Calculated properties

Calculations on the (11-20) surface of SrSi2 (P-3m1) (9.9 Å film) with vdW-DF-cx yield a workfunction of 3.27 eV. With DFT (LDA), we obtain for a nanosheet of SSeTi (P3m1) (2 layers thick) (remark: doubtful) a workfunction of 5.80 eV. With DFT (LDA), we obtain for the (001) surface of TiCu2 (Cmcm) (6.5 Å film) a workfunction of 4.74 eV. With DFT-r2SCAN, we obtain for an antimony substitutional on tin (next to 5 S and 1 Se) in a sheet of S7SeSn3Ti (x_Sb = 11.1%) a workfunction of 5.94 eV. Calculations on the (100) surface of Hf3Si2 (P4/mbm) (14.0 Å film) with DFT (LDA) yield a workfunction of 4.08 eV. Calculations on a (100)-oriented Hg2Rb surface (Imma) (d_slab = 5.3 Å) with DFT-PBE yield a workfunction of 1.66 eV. With DFT-PBE, we obtain for a (110)-oriented AlMoTi2 surface (Fm-3m) (d_slab = 8.9 Å) a workfunction of 4.46 eV. With DFT-PBEsol, we obtain for a (10-11)-oriented epsilon-NTa surface (P-62m) (d_slab = 7.3 Å) a workfunction of 4.16 eV. As measured, NTa (phase not stated) has a work function of 4.3 eV (film, approximate, gate metal). Calculations on a (111)-oriented Au surface (Fm-3m) (d_slab = 9.3 Å) with DFT (LDA) yield a workfunction of 5.61 eV. Experiment gives it a work function of 5.3 eV (single crystal, (111) face). Calculations on the (100) surface of SrLaBi (I4/mmm) (4.9 Å film) with DFT-r2SCAN yield a workfunction of 2.76 eV. Calculations on the (110) surface of IrPtAl2 (P4/mmm) (8.2 Å film) with DFT-PBE yield a workfunction of 5.00 eV. Calculations on a (100)-oriented D022 CrNi3 surface (d_slab = 3.5 Å) with revPBE (remark: not the ground state) yield a workfunction of 4.27 eV. With DFT-PBE, we obtain for a (001)-oriented Cu2Sb surface (P4/nmm) (d_slab = 12.3 Å) a workfunction of 4.51 eV. Calculations on the (10-10) surface of TaMo3N4 (P-3m1) (9.9 Å film) with WC yield a workfunction of 4.49 eV. Calculations on a (11-20)-oriented Al2Ga2InSb5 surface (R3m) (d_slab = 6.6 Å) with DFT (LDA) (remark: doubtful) yield a workfunction of 4.87 eV. Calculations on a (010)-oriented MoW2 surface (Fmmm) (d_slab = 11.1 Å) with DFT-PBEsol yield a workfunction of 4.77 eV. With DFT-PBE, we obtain for the (100) surface of TiVO4 (Cmmm) (12.9 Å film) (remark: doubtful) a workfunction of 5.66 eV. Calculations on a (100)-oriented B2NbSc surface (Pmn21) (d_slab = 7.9 Å) with DFT-PBE yield a workfunction of 3.51 eV. With vdW-DF-C09, we obtain for a (001) film of MgHg2 (about 14 Å thick (on the ordered crystal's own axes), with Pb for the outermost Hg) a workfunction of 3.57 eV. With DFT-r2SCAN, we obtain for a (100)-oriented film of LaScTe (thickness t ≈ 9 Å (ordered-cell indices), W substitution at the outermost Sc sites) a workfunction of 2.64 eV. With DFT-PBEsol, we obtain for the (001) facet of monteponite (CdO) (d_slab = 4.7 Å) (remark: doubtful) a workfunction of 5.01 eV. Calculations on the (111) surface of Al (Fm-3m) (11.7 Å film) with DFT-r2SCAN yield a workfunction of 4.16 eV. When the (111) surface of Al (Fm-3m) is measured, the work function is 4.24 eV ((111) face, clean surface). Calculations on a sheet of TiMo2VTe8 (Pm) (2 layers) with PBE+D3(BJ) (remark: doubtful) yield a workfunction of 4.80 eV. With DFT-PBEsol, we obtain for a (010)-oriented NiSi surface (Pmmn) (d_slab = 9.8 Å) a workfunction of 4.98 eV. As measured, NiSi (Pnma) has a work function of 4.84 eV (approximate value). Calculations on a (001)-oriented film of GeHfV (thickness t ≈ 7 Å (ordered-cell indices), Pb substitution at the outermost Ge sites) with MS2 yield a workfunction of 3.73 eV. With DFT-r2SCAN, we obtain for a (100)-oriented Cu2Ni surface (Immm) (d_slab = 6.2 Å) a workfunction of 4.50 eV. Calculations on a (001)-oriented rocksalt NSc surface (d_slab = 20.1 Å) with DFT-PBE yield a workfunction of 3.58 eV. With vdW-DF-cx, we obtain for the (100) surface of Ta2W (Fmmm) (9.7 Å film) a workfunction of 4.12 eV. Calculations on a (001)-oriented CrN3Ti2 surface (Immm) (d_slab = 8.8 Å) with DFT-r2SCAN yield a workfunction of 3.25 eV. With DFT-r2SCAN, we obtain for the (100) surface of Au9HgSn2 (C2) (8.7 Å film) a workfunction of 4.56 eV. With DFT-PBEsol, we obtain for a (001)-oriented HfMoSi surface (Pnma) (d_slab = 16.3 Å) a workfunction of 4.34 eV. Calculations on a nanosheet of rhombohedral GeSe (5 layers thick) with DFT (LDA) (remark: doubtful) yield a workfunction of 5.37 eV. In experiments on GeSe (Pnma), the work function is 5.27 eV (photoemission).